DFT results

PBE run on MnP-type PdGe (space group Pnma) finished: a = 5.834 Å, b lattice parameter = 3.586 Å, c-axis lattice parameter = 6.329 Å, calculated density = 8.982 g/cm3, average nearest-neighbor distance = 2.517 Å, shortest bond length from Ge to its first coordination sphere = 2.517 Å [observed: a = 5.782, b = 3.481, c = 6.259 Å (diffraction, on the paper's own axes)]